In the lab, Al4SiO8 (mullite, Pbam) shows a band gap of 7.7 eV (single crystal, 2:1-mullite).
Task: estimate the DD-RSH-CAM result for monoclinic Al4SiO8 (space group C2/m).
Answer: calculated energy gap 8.89 eV

Q: What does r²SCAN+rVV10 give for PtSb7Te16F48 (space group P1)?
A: The D_calc is 5.16 g/cm³, the formation energy with respect to competing phases is 135 meV per atom, the cohesive energy is 3.43 eV atom⁻¹ and the D(E_F) is 0.13 per eV per atom.

Task: estimate the r²SCAN+U result for monoclinic Sr15Cu8CdO24 (space group C2).
Answer: maximum local moment m_max 0.54 μ_B, saturation magnetization 0.00 T and FM stabilisation energy against the most favourable competing order -181 meV per magnetic atom

Q: What does DD-r²SCANH give for HoCuW2O8 (space group P2/c) (remark: 4f levels left out)?
A: The calculated energy gap is 2.18 eV.

Task: estimate the RPBE result for the (012) surface plane of monoclinic HfZrNiP (space group P21/m) (slab: large).
Answer: E_ad of F using RPBE -2.005 eV

As measured, Ni3V2O8 (Cmce) has a density of 4.86 g/cm³ (powder, X-ray density, X-ray and neutron diffraction).
Q: What does r²SCAN+U give for kagome-staircase nickel orthovanadate?
A: The D_calc is 4.85 g/cm³ and the formation energy with respect to competing phases is -24 meV per atom.

Q: What does r2SCAN give for trigonal Li2Mg6Cu (space group P-3m1)?
A: The bulk elastic modulus is 40 GPa.

Task: estimate the G₀W₀@r²SCAN result for monoclinic Ca5Si2N6 (space group C2/c).
Answer: offset of the lowest direct bandgap above the fundamental bandgap in one-shot GW before excitonic corrections 0.19 eV

Experimentally, Nb5Ga4 (P63/mcm) has a volume of 16.60 Å³/atom (diffraction).
Q: What does LDA give for hexagonal Nb5Ga4 (space group P63/mcm)?
A: The volume is 15.8 A^3/atom.

Task: estimate the r2SCAN result for tetragonal GeSiSe4 (space group I-4).
Answer: modulus of rigidity (G) 15 GPa and tensile modulus 37 GPa

Task: estimate the r2SCAN result for cubic Ta2TcOs (space group Fm-3m).
Answer: E_f -0.48 eV atom⁻¹

Q: What does HSE06 give for Cs2TiO3 (space group Cmcm)?
A: The volume is 19.9 A^3/atom.

Task: estimate the r2SCAN result for monoclinic Zn2Sn2Sb3As (space group C2).
Answer: E_f -0.14 eV atom⁻¹

Q: What does r²SCAN+rVV10 give for Bi6VO12 (space group R-3)?
A: The bulk elastic modulus is 100 GPa.

Task: estimate the r2SCAN result for the (110) surface plane of orthorhombic Cs2ZrAs2 (space group Ibam).
Answer: surface formation energy 0.20 J/m^2

Task: estimate the r²SCAN+U, scaled to measurement result for tetragonal Ba2MgF6 (space group I4/mmm).
Answer: Mn²⁺ luminescence energy from r2SCAN+U 1.92 eV

Q: What does r2SCAN give for CoGe15Te8Se8 (space group P1)?
A: The volume is 25.9 A^3/atom.

Task: estimate the r2SCAN result for Ba3Co8Rh2O17 (space group R-3m).
Answer: total magnetic moment per atom 0.13 Bohr magnetons per atom

Task: estimate the r²SCAN+rVV10 result for tetragonal SrRu2Sb2 (space group I4/mmm).
Answer: calculated energy gap 0.00 eV

Q: What does r2SCAN give for the (111) surface plane of cubic La2Pd2O7 (space group Fd-3m) (remark: may be polar)?
A: The surface formation energy is 1.18 J/m^2.

Q: What does HSE06 give for tetragonal AgCd2InSe4 (space group I-42m)?
A: The E_f is -0.66 eV atom⁻¹.

Q: What does HSE06 give for Cu3SiS4 (space group Pmn21)?
A: The calculated energy gap is 0.00 eV.

Q: What does r2SCAN give for neutral V_S in zinc-blende magnesium sulfide?
A: The M_tot(with vacancy) − M_tot(pristine) is 0.00 μ_B.

Task: estimate the r²SCAN, for its lowest face result for rhombohedral Zr3O2 (space group R-3c).
Answer: specific surface energy 1.66 J/m^2 and WF 3.40 eV

Q: What does r²SCAN+U give for monoclinic In11Mo12SbO48 (space group C2/m)?
A: The E_f is -1.95 eV atom⁻¹.

Q: What does r2SCAN give for orthorhombic TiRuAs (space group Ima2)?
A: The volume is 14.8 A^3/atom.

Task: estimate the r²SCAN+rVV10 result for orthorhombic Y2Cu2Zn (space group Immm).
Answer: modulus of rigidity (G) 27 GPa and tensile modulus 72 GPa

Task: estimate the r2SCAN result for cubic Mg3ZnTe4 (space group P-43m).
Answer: lowest formation energy of an A_B + B_A antisite defect pair -0.05 eV

Q: What does BEEF-vdW give for orthorhombic EuMgPd (space group Pnma)?
A: The calculated energy gap is 0.00 eV.

Q: What does r2SCAN give for F_i in monoclinic Ag17In9 (space group Cm)?
A: The E_bind (single F interstitial) is 2.51 eV, the ΔV on adding one F atom is 11.0 Å³ and the F-induced change in net cell magnetic moment (one atom added) is 0.00 μ_B.

Task: estimate the r²SCAN, of the electrons alone, at long wavelengths result for weberite-type Ho3TaO7.
Answer: birefringence 0.044 and refractive index 2.051

Q: What does r2SCAN give for CuZn2AlO4 (space group I-42m)?
A: The D_calc is 5.23 g/cm³, the formation energy with respect to competing phases is 126 meV per atom and the cohesive energy is 4.58 eV atom⁻¹.